Task: estimate the HLE17 result for tin disulfide (SnS2) [R-3m].
Answer: calculated maximum gap around the Fermi energy 1.768 eV and calculated highest occupied to lowest unoccupied eigenvalue gap 1.768 eV
In experiments on SnS2 (P-3m1), the band gap is 2.34 eV (indirect absorption edge at 5-300 K).

Task: estimate the hybrid DFT (HSE06) result for neutral Va_Cr (site 1 of 2) in scandium silver chromium oxide (ScAgCr2O8) [I-4m2] (36-atom host supercell).
Answer: calculated maximum gap around the Fermi energy 1.784 eV, calculated highest occupied to lowest unoccupied eigenvalue gap 1.784 eV, total magnetization of the cell 4 μ_B and largest atomic spin magnetic moment 0.629 μ_B

Q: What does hybrid DFT (HSE06) give for Bi_Zn in Al2ZnGeN4 [I-42m] (substituted fraction x = 1/5)?
A: The calculated maximum gap around the Fermi energy is 2.109 eV and the calculated highest occupied to lowest unoccupied eigenvalue gap is 0.000 eV.

Q: What does hybrid DFT (HSE06) give for Sn_Ga in gallium vanadate (GaVO4) [Cmcm] (substituted fraction x = 1/6)?
A: The calculated maximum gap around the Fermi energy is 3.499 eV, the calculated highest occupied to lowest unoccupied eigenvalue gap is 0.577 eV, the total magnetization of the cell is 1 μ_B and the largest atomic spin magnetic moment is 0.387 μ_B.

Task: estimate the hybrid DFT (HSE06) result for tin(II) iodide (SnI2) [C2/m].
Answer: calculated maximum gap around the Fermi energy 2.227 eV and calculated highest occupied to lowest unoccupied eigenvalue gap 2.227 eV
Experimentally, it has a band gap of 2.4 eV.

Task: estimate the BEEF-vdW result for Ca_Sc in orthorhombic perovskite scandium aluminate (substituted fraction x = 1/8) (remark: doubtful: the moment doesn't fit the electron count, so bands are partly filled on this k-mesh).
Answer: calculated maximum gap around the Fermi energy 4.569 eV and calculated highest occupied to lowest unoccupied eigenvalue gap 0.000 eV

Task: estimate the DD-RSH-CAM result for neutral Va_S (site 3 of 3) in MoWS3Se [Imm2] (24-atom host supercell).
Answer: calculated maximum gap around the Fermi energy 0.612 eV and calculated highest occupied to lowest unoccupied eigenvalue gap 0.612 eV

Q: What does hybrid DFT (HSE06) give for Bi2O2Te [I4/mmm]?
A: The calculated maximum gap around the Fermi energy is 0.283 eV and the calculated highest occupied to lowest unoccupied eigenvalue gap is 0.283 eV.

Q: What does DD-r2SCANH give for Ru_V in scandium vanadate (ScVO4) [C2/c] (substituted fraction x = 1/4) (remark: doubtful)?
A: The calculated maximum gap around the Fermi energy is 2.099 eV.
Experiment gives undoped ScVO4 (I41/amd) an optical gap of 3.49 eV (77 K, lowest band of the luminescence excitation spectrum).

Task: estimate the DSH result for Fe substituting for Si in La2SiO5 [P21/c] (1 in 4).
Answer: calculated maximum gap around the Fermi energy 3.517 eV, calculated highest occupied to lowest unoccupied eigenvalue gap 3.517 eV, total magnetization of the cell 4 μ_B and largest atomic spin magnetic moment 3.684 μ_B
In the lab, La2SiO5 (P21/c) shows an optical gap of 4.94 eV (undoped, indirect-allowed Tauc plot, diffuse reflectance).

Q: What does r2SCAN+D4 give for Au_Cd (site 1 of 3) in ZnCd3SSe3 [Pm] (substituted fraction x = 1/12)?
A: The calculated maximum gap around the Fermi energy is 0.928 eV and the calculated highest occupied to lowest unoccupied eigenvalue gap is 0.000 eV.

Task: estimate the DD-PBE0 result for Sb substituting for Bi in Cs2Rb2HgBi2 [R-3m] (25% Sb).
Answer: calculated maximum gap around the Fermi energy 1.250 eV and calculated highest occupied to lowest unoccupied eigenvalue gap 1.250 eV

Q: What does DFT (r2SCAN) give for neutral Va_F in OsRb2O2F4 [C2/m] (36-atom host supercell)?
A: The calculated maximum gap around the Fermi energy is 0.961 eV and the calculated highest occupied to lowest unoccupied eigenvalue gap is 0.089 eV.

Task: estimate the hybrid DFT (HSE06) result for Cl substituting for Se in Ga2Se2Te [I41md] (1 in 12).
Answer: calculated maximum gap around the Fermi energy 1.481 eV and calculated highest occupied to lowest unoccupied eigenvalue gap 0.000 eV

Task: estimate the hybrid DFT (HSE06) result for Ge_Si (site 1 of 3) in TiSi6C7 [Imm2] (dopant: Ge, 8.33%).
Answer: calculated maximum gap around the Fermi energy 1.956 eV and calculated highest occupied to lowest unoccupied eigenvalue gap 1.956 eV

Task: estimate the hybrid DFT (HSE06) result for Pb4O7Br [C2/m] (far configuration).
Answer: calculated maximum gap around the Fermi energy 0.313 eV and calculated highest occupied to lowest unoccupied eigenvalue gap 0.313 eV

Task: estimate the B3LYP result for SrTiP2O8 [C2/c].
Answer: calculated maximum gap around the Fermi energy 4.722 eV and calculated highest occupied to lowest unoccupied eigenvalue gap 4.722 eV
In experiments on SrTiP2O8 (phase not stated), the optical gap is 3.6 eV (UV absorption edge, UV-Vis absorption).

Task: estimate the hybrid DFT (HSE06) result for strontium beryllium phosphide (Sr2BeP2) [Cmc21].
Answer: calculated maximum gap around the Fermi energy 0.281 eV and calculated highest occupied to lowest unoccupied eigenvalue gap 0.281 eV

Task: estimate the HSE06+D3(BJ) result for Sb substituting for Te (5-fold site) in β-TeI [C2/m] (1 in 12).
Answer: calculated maximum gap around the Fermi energy 0.797 eV, calculated highest occupied to lowest unoccupied eigenvalue gap 0.797 eV, total magnetization of the cell 1 μ_B and largest atomic spin magnetic moment 0.394 μ_B
In the lab, undoped TeI (β, C2/m) shows a band gap of 0.78 eV (single crystal, thermal gap from conductivity, electrical conductivity vs temperature).

Q: What does DFT (r2SCAN) give for neutral Zn_i in mercury zinc telluride (HgZn5Te6) [P3m1] (36-atom host supercell) (remark: doubtful: a label or description may not fit the structure that was computed)?
A: The calculated maximum gap around the Fermi energy is 0.722 eV and the calculated highest occupied to lowest unoccupied eigenvalue gap is 0.722 eV.

Q: What does hybrid DFT (HSE06) give for B substituting for Zn (site 2 of 4) in Zn4S3Se [Pmc21] (1 in 16)?
A: The calculated maximum gap around the Fermi energy is 2.042 eV and the calculated highest occupied to lowest unoccupied eigenvalue gap is 0.000 eV.

Q: What does HLE17 give for a neutral Pb vacancy (site 1 of 2) in NaAlPb2O6 [R3] (40-atom cell)?
A: The calculated maximum gap around the Fermi energy is 0.608 eV and the calculated highest occupied to lowest unoccupied eigenvalue gap is 0.000 eV.

Task: estimate the hybrid DFT (HSE06) result for Zn substituting for Al in BaAl2Ti2O8 [P-3] (1 in 4).
Answer: calculated maximum gap around the Fermi energy 5.450 eV, total magnetization of the cell 1 μ_B and largest atomic spin magnetic moment 0.197 μ_B

Task: estimate the DD-RSH-CAM result for Ta substituting for Si (site 3 of 4) in HfSi2C3 [P3m1] (1 in 16).
Answer: calculated maximum gap around the Fermi energy 1.480 eV, calculated highest occupied to lowest unoccupied eigenvalue gap 0.000 eV, total magnetization of the cell 1 μ_B and largest atomic spin magnetic moment 0.142 μ_B

Task: estimate the DFT (LDA) result for ferroelectric lithium niobate [R3c].
Answer: calculated maximum gap around the Fermi energy 3.614 eV and calculated highest occupied to lowest unoccupied eigenvalue gap 3.614 eV
In experiments on it, the optical gap is 3.78 eV (ferroelectric, direct, optical absorption).

Task: estimate the DD-PBE0 result for neutral Va_Sc in yttrium scandium indium nitride (YSc2In3N6) [P4/mmm] (48-atom host supercell) (remark: doubtful: the moment doesn't fit the electron count, so bands are partly filled on this k-mesh).
Answer: calculated maximum gap around the Fermi energy 0.860 eV, calculated highest occupied to lowest unoccupied eigenvalue gap 0.000 eV, total magnetization of the cell 2 μ_B and largest atomic spin magnetic moment 0.252 μ_B

Q: What does DFT (LDA) give for As_Sn in tin titanium oxide (Sn2TiO4) [P42/mbc] (substituted fraction x = 1/8)?
A: The calculated maximum gap around the Fermi energy is 0.901 eV and the calculated highest occupied to lowest unoccupied eigenvalue gap is 0.000 eV.
Experiment gives undoped Sn2TiO4 (P42/mbc) a band gap of 1.5 eV (powder, surface photovoltage spectroscopy).

Q: What does hybrid DFT (HSE06) give for Si_P in CuAg2PS4 [I-4] (substituted fraction x = 1/4)?
A: The calculated maximum gap around the Fermi energy is 2.404 eV and the calculated highest occupied to lowest unoccupied eigenvalue gap is 0.000 eV.

Q: What does PBEsol+D3 give for Bi_Se (3-fold site) in gallium(III) selenide (Ga2Se3) [I41md] (substituted fraction x = 1/24)?
A: The calculated maximum gap around the Fermi energy is 0.940 eV and the calculated highest occupied to lowest unoccupied eigenvalue gap is 0.000 eV.
Experimentally, undoped Ga2Se3 (β, Cc) has a band gap of 2.04 eV (77 K, indirect, electroabsorption).

Task: estimate the N12-SX result for Cu_Ti (site 1 of 2) in hexagonal barium titanate (substituted fraction x = 1/6) (remark: doubtful).
Answer: calculated maximum gap around the Fermi energy 1.762 eV
In experiments on undoped BaTiO3 (tetragonal, P4mm), the band gap is 3.3 eV.

Q: What does DFT (LDA) give for Zn2SeTe [P3m1]?
A: The calculated maximum gap around the Fermi energy is 0.318 eV and the calculated highest occupied to lowest unoccupied eigenvalue gap is 0.318 eV.
In the lab, ZnSe0.5Te0.5 (alloy, F-43m) shows a band gap of 2.3 eV.

Task: estimate the DSH result for Be2SeTe [I-42d].
Answer: calculated maximum gap around the Fermi energy 3.337 eV and calculated highest occupied to lowest unoccupied eigenvalue gap 3.337 eV